Computed values

According to DFT-PBEsol, ZnCuRu (space group P4/nmm) (in the unit cell of RuCuAl) has a near-Fermi-level density of states (DOS, window half-width ≈ 0.2 eV) of 0.294 states/eV per atom.

At the DFT-PBEsol level, Au₃Sr₂Ge (space group R3̄m) (-1.5% equibiaxial strain in (0001)) shows a near-Fermi-level density of states (DOS, window half-width ≈ 0.2 eV) of 0.433 states/eV per atom, a strain energy per atom of 4.256 meV atom⁻¹ and an avg. in-plane stress (+ = tension) of -2.076 GPa.

According to DFT (LDA), CuAu₃ (space group I4/mmm) has a near-Fermi-level density of states (DOS, window half-width ≈ 0.2 eV) of 0.283 states/eV per atom and an average Fermi velocity of 11.07 10⁵ m/s.

At the MS1 level, Pt₃SSe₂Te₃ (space group P3m1) ([11̄00] axis strained uniaxially by +1%) shows a near-Fermi-level density of states (DOS, window half-width ≈ 0.2 eV) of 0.301 states/eV per atom.

At the LAK level, CrNb₃C₄ (space group Pm3̄m) shows a near-Fermi-level density of states (DOS, window half-width ≈ 0.2 eV) of 0.284 states/eV per atom, a spin polarization near the Fermi level of -1.17 % and a largest local magnetic moment (spin contribution) of 2.522 Bohr magnetons.

At the DFT-r2SCAN level, Ti₄C₃O (space group Cmmm) shows a near-Fermi-level density of states (DOS, window half-width ≈ 0.2 eV) of 0.309 states/eV per atom.

At the WC level, MoSi2-type Au₂Al (space group I4/mmm) shows a near-Fermi-level density of states (DOS, window half-width ≈ 0.2 eV) of 0.235 states/eV per atom and an average Fermi velocity of 11.61 10⁵ m/s.

According to vdW-DF2, YIr2Zn (space group R3m) (on the lattice of YCo2Zn) has a near-Fermi-level density of states (DOS, window half-width ≈ 0.2 eV) of 0.888 states/eV per atom and an average Fermi velocity of 2.699 10⁵ m/s.

According to HLE17, Ni₂SrSi₂ (space group I4/mmm) has a near-Fermi-level density of states (DOS, window half-width ≈ 0.2 eV) of 0.549 states/eV per atom.

At the MVS level, BiZn₂S (space group R3̄m) shows a near-Fermi-level density of states (DOS, window half-width ≈ 0.2 eV) of 0.221 states/eV per atom and an average Fermi velocity of 9.847 10⁵ m/s.

At the DFT-r2SCAN level, AlGaZnNi (space group F4̄3m) shows a near-Fermi-level density of states (DOS, window half-width ≈ 0.2 eV) of 0.432 states/eV per atom, an average Fermi velocity of 6.901 10⁵ m/s, an orientationally averaged unscreened plasma frequency of 6.484 eV and a directionally averaged resistivity–mean free path product of 9.057 10⁻¹⁶ Ω m².

According to DFT-PBEsol, Mo2RuCu (space group Cmmm) has a near-Fermi-level density of states (DOS, window half-width ≈ 0.2 eV) of 0.682 states/eV per atom, an average Fermi velocity of 4.686 10⁵ m/s, a G_VRH of 112.0 GPa, a VRH Young's modulus of 294.9 GPa, an orientationally averaged unscreened plasma frequency of 6.242 eV and a directionally averaged resistivity–mean free path product of 7.614 10⁻¹⁶ Ω m².

At the DFT-HSE06 level, CoPt2NiSi2 (space group R3m) (-0.75% biaxial strain in the (0001) plane) shows a near-Fermi-level density of states (DOS, window half-width ≈ 0.2 eV) of 0.206 states/eV per atom, a strain energy per atom of 1.116 meV atom⁻¹ and an avg. in-plane stress (+ = tension) of -1.902 GPa.

According to SOGGA, ordered Sn₀.₅Si₀.₁₂₅Ge₀.₃₇₅ (space group Pmm2) has a near-Fermi-level density of states (DOS, window half-width ≈ 0.2 eV) of 0.129 states/eV per atom.

According to DFT-HSE06, NiLaGe (space group I4₁md) has a near-Fermi-level density of states (DOS, window half-width ≈ 0.2 eV) of 0.525 states/eV per atom.

At the DFT-r2SCAN level, V2Rh3Ir3 (space group P-6m2) shows a near-Fermi-level density of states (DOS, window half-width ≈ 0.2 eV) of 0.476 states/eV per atom.

According to WC, TiZn (space group P4/mmm) has a near-Fermi-level density of states (DOS, window half-width ≈ 0.2 eV) of 1.083 states/eV per atom, an average Fermi velocity of 3.409 10⁵ m/s, an orientationally averaged unscreened plasma frequency of 5.352 eV, an unscreened plasma energy in the basal plane of 5.849 eV, a c-axis unscreened plasma energy of 4.183 eV and a directionally averaged resistivity–mean free path product of 7.015 10⁻¹⁶ Ω m².

At the DFT-HSE06 level, cadmium germanium arsenide (CdGeAs₂) (space group P4̄m2) shows a near-Fermi-level density of states (DOS, window half-width ≈ 0.2 eV) of 0.046 states/eV per atom.

According to r2SCAN+SOC, Ru₂Mo₃Cr (space group R3̄m) (+1.2% equibiaxial strain in (112̄0)) has a near-Fermi-level density of states (DOS, window half-width ≈ 0.2 eV) of 0.648 states/eV per atom, a strain energy per atom of 5.905 meV atom⁻¹ and an avg. in-plane stress (+ = tension) of 5.266 GPa.

According to DFT-PBEsol, LuCuSi (space group P63mc) has a near-Fermi-level density of states (DOS, window half-width ≈ 0.2 eV) of 0.194 states/eV per atom, a G_VRH of 73.69 GPa, a VRH Young's modulus of 181.0 GPa, a C11 of 234.0 GPa, a C12 of 73.42 GPa and a C13 of 75.52 GPa.

According to DFT-HSE06, AlW2C2 (space group Immm) has a near-Fermi-level density of states (DOS, window half-width ≈ 0.2 eV) of 0.238 states/eV per atom.

At the SCAN+rVV10 level, V5Ge (space group Cmmm) shows a near-Fermi-level density of states (DOS, window half-width ≈ 0.2 eV) of 0.836 states/eV per atom.

At the DFT-HSE06 level, zirconium disilicide (ZrSi₂) (space group Cmcm) shows a near-Fermi-level density of states (DOS, window half-width ≈ 0.2 eV) of 0.196 states/eV per atom.

At the DFT-PBEsol level, MgMnPd4Au2N2 (space group I4/mmm) (remark: not the ground state) shows a near-Fermi-level density of states (DOS, window half-width ≈ 0.2 eV) of 0.351 states/eV per atom, a spin polarization near the Fermi level of 5.16 %, a G_VRH of 48.86 GPa, a VRH Young's modulus of 134.3 GPa, a C11 of 229.6 GPa and a C12 of 198.0 GPa.

At the r2SCAN+rVV10 level, PtNi (space group R-3m) (+1% biaxial strain in the (11-20) plane) shows a near-Fermi-level density of states (DOS, window half-width ≈ 0.2 eV) of 0.611 states/eV per atom, an average Fermi velocity of 5.522 10⁵ m/s, a spin polarization near the Fermi level of -41.18 %, a largest local magnetic moment (spin contribution) of 0.989 Bohr magnetons, a strain energy per atom of 3.478 meV atom⁻¹ and an avg. in-plane stress (+ = tension) of 4.140 GPa. In experiments on unstrained Ni0.5Pt0.5 (alloy, Fm-3m), the ordered moment is 0.28 μB (for Ni, magnetic diffuse neutron scattering).

At the DFT-PBEsol level, Mo₂TiB₄ (space group Immm) shows a near-Fermi-level density of states (DOS, window half-width ≈ 0.2 eV) of 0.363 states/eV per atom, a G_VRH of 227.1 GPa, a VRH Young's modulus of 546.3 GPa, a Hill-averaged Poisson ratio of 0.203, an aggregate compressional wave velocity V_P of 9.225 km s⁻¹ and a S-wave velocity of the polycrystalline material of 5.632 km s⁻¹.

According to r2SCAN+SOC, CaCo3B (space group Pm-3m) (remark: doubtful: the run may have ended in a false, metastable or unconverged electronic or spin state) has a near-Fermi-level density of states (DOS, window half-width ≈ 0.2 eV) of 1.552 states/eV per atom, a largest local magnetic moment (spin contribution) of 1.389 Bohr magnetons and a highest atom-resolved orbital moment m_L in absolute value of 0.186 Bohr magnetons.

At the DFT (LDA) level, InFeBa₂O₆ (space group Fm3̄m) (remark: not the ground state) shows a near-Fermi-level density of states (DOS, window half-width ≈ 0.2 eV) of 0.181 states/eV per atom, a spin polarization near the Fermi level of -51.97 % and a largest local magnetic moment (spin contribution) of 2.448 Bohr magnetons.

At the WC level, platinum monogermanide (PtGe) (space group R3̄m) shows a near-Fermi-level density of states (DOS, window half-width ≈ 0.2 eV) of 0.341 states/eV per atom and an average Fermi velocity of 10.19 10⁵ m/s.

According to DFT-PBEsol, Cu₂Au₃Zr₃ (space group P6̄2m) has a near-Fermi-level density of states (DOS, window half-width ≈ 0.2 eV) of 1.008 states/eV per atom, a G_VRH of 49.87 GPa, a VRH Young's modulus of 134.5 GPa, a C11 of 227.8 GPa, a C12 of 99.89 GPa and a C13 of 130.8 GPa.

At the DFT-HSE06 level, SrCu2Si (space group P63/mmc) (on the lattice of CaCu2Si) shows a near-Fermi-level density of states (DOS, window half-width ≈ 0.2 eV) of 0.234 states/eV per atom.

According to DFT-PBEsol, Sc₂Pd₂PBiO₂ (space group P4mm) has a near-Fermi-level density of states (DOS, window half-width ≈ 0.2 eV) of 0.603 states/eV per atom, a G_VRH of 11.08 GPa, a VRH Young's modulus of 31.70 GPa, a C11 of 102.3 GPa, a C12 of 91.82 GPa and a C13 of 56.49 GPa.